DFT results

We ran r²SCAN+rVV10 and HSE06 on Ba2MnSe3 (Pnma) and found that its electronic dielectric constant is 5.31, its phonon contribution to the static permittivity is 5.74, its n is 2.31, its birefringence magnitude is 0.030, its optical reflectivity at photon energies below Eg is 0.156 and its electronic polarizability is 25.4 Å³ per formula unit.
When As2 Cu2 Mn1 O8 (P-1) is calculated with hybrid DFT (HSE06), the electronic dielectric constant is 3.62, the n is 1.90, the birefringence magnitude is 0.077, the optical reflectivity at photon energies below Eg is 0.097 and the electronic polarizability is 17.4 Å³ per formula unit.
When KBaMnO4 (Pnma) is calculated with r²SCAN+U and HSE06, the electronic dielectric constant is 3.30, the phonon contribution to the static permittivity is 9.35, the n is 1.82, the birefringence magnitude is 0.052, the optical reflectivity at photon energies below Eg is 0.084 and the electronic polarizability is 12.0 Å³ per formula unit.
When In2 S3 (Fddd) is calculated with DFT (r2SCAN), the electronic dielectric constant is 7.17, the phonon contribution to the static permittivity is 17.4, the n is 2.68, the birefringence magnitude is 0.050, the optical reflectivity at photon energies below Eg is 0.208 and the electronic polarizability is 18.5 Å³ per formula unit. In experiments on In2 S3 (I41/amd), the electronic permittivity is 6.5. In experiments on In2 S3 (γ, P-3m1), the refractive index is 3.06 (300 K, As-doped).
When Co1 Cr1 Cu1 F6 (P-31c) is calculated with r²SCAN+U and HSE06, the electronic dielectric constant is 2.83, the phonon contribution to the static permittivity is 3.98, the n is 1.68, the birefringence magnitude is 0.056, the optical reflectivity at photon energies below Eg is 0.065 and the electronic polarizability is 9.68 Å³ per formula unit.
We ran hybrid DFT (HSE06) on LiC5H3O2N4·2H2O (P1) and found that its electronic dielectric constant is 2.69, its n is 1.64, its birefringence magnitude is 0.353, its optical reflectivity at photon energies below Eg is 0.059 and its electronic polarizability is 16.1 Å³ per formula unit.
When orthorhombic MgSiN2 (Pna2_1) is calculated with hybrid DFT (HSE06), the electronic dielectric constant is 4.01, the n is 2.00, the birefringence magnitude is 0.029, the optical reflectivity at photon energies below Eg is 0.111 and the electronic polarizability is 5.07 Å³ per formula unit.
We ran DFT (r2SCAN) on Ge3 O4 (Pbam) and found that its electronic dielectric constant is 5.03, its phonon contribution to the static permittivity is 8.98, its n is 2.24, its birefringence magnitude is 0.366, its optical reflectivity at photon energies below Eg is 0.147 and its electronic polarizability is 12.4 Å³ per formula unit.
When Lu1 O9 Ta3 (P2_1/m) is calculated with DFT (r2SCAN) (remark: has imaginary modes), the electronic dielectric constant is 4.91, the n is 2.22, the birefringence magnitude is 0.096, the optical reflectivity at photon energies below Eg is 0.143, the electronic polarizability is 21.3 Å³ per formula unit and the frequency of the highest polar LO mode is 945 1/cm.
When In2 S2 Te1 (I4_1md) is calculated with hybrid DFT (HSE06), the electronic dielectric constant is 5.34, the n is 2.31, the birefringence magnitude is 0.057, the optical reflectivity at photon energies below Eg is 0.157 and the electronic polarizability is 21.9 Å³ per formula unit.
We ran DFT (r2SCAN) on Al4 Ga2 O10 (Pnnm) (remark: has imaginary modes) and found that its electronic dielectric constant is 2.82, its n is 1.68, its birefringence magnitude is 0.107, its optical reflectivity at photon energies below Eg is 0.064, its electronic polarizability is 17.3 Å³ per formula unit and its frequency of the highest polar LO mode is 952 1/cm.
When F16 Ge7 (Cc) is calculated with r²SCAN and r²SCAN+rVV10, the electronic dielectric constant is 2.84, the phonon contribution to the static permittivity is 17.9, the n is 1.69, the birefringence magnitude is 0.056, the optical reflectivity at photon energies below Eg is 0.065 and the electronic polarizability is 30.0 Å³ per formula unit.
We ran r²SCAN and r²SCAN+rVV10 on Cu2 Ga2 Se1 Te3 (C2) and found that its electronic dielectric constant is 11.2, its phonon contribution to the static permittivity is 1.98, its n is 3.34, its birefringence magnitude is 0.071, its optical reflectivity at photon energies below Eg is 0.291 and its electronic polarizability is 37.6 Å³ per formula unit.
We ran hybrid DFT (HSE06) on C2H8Cl2MnN4O2 (Iba2) and found that its electronic dielectric constant is 2.66, its n is 1.63, its birefringence magnitude is 0.045, its optical reflectivity at photon energies below Eg is 0.058 and its electronic polarizability is 17.1 Å³ per formula unit.
We ran hybrid DFT (HSE06) on LT-Mg2NiH4 and found that its electronic dielectric constant is 6.37, its n is 2.52, its birefringence magnitude is 0.016, its optical reflectivity at photon energies below Eg is 0.187 and its electronic polarizability is 10.2 Å³ per formula unit.
We ran hybrid DFT (HSE06) on Bi2 Se3 (P-3m1) and found that its electronic dielectric constant is 13.5, its n is 3.68, its birefringence magnitude is 0.985, its optical reflectivity at photon energies below Eg is 0.328 and its electronic polarizability is 28.5 Å³ per formula unit. Experiment gives Bi2 Se3 (R-3m) an electronic permittivity of 25.6 (in the basal plane, infrared reflectivity).